Calculated properties

Ti2Pd (Fmmm) by TM → volume 15.8 Å³/atom; vs lab value: Ti2Pd (I4/mmm): volume 16.00 Å³/atom (diffraction)
InTe (Pnnm) by PBEsol → volume 29.1 Å³/atom; vs lab value: InTe (Fm-3m): volume 29.22 Å³/atom (diffraction)